[r²SCAN+rVV10] β-NaGaO2: volume = 12.9 Å³/atom; vs measured: volume = 13.12 Å³/atom (diffraction)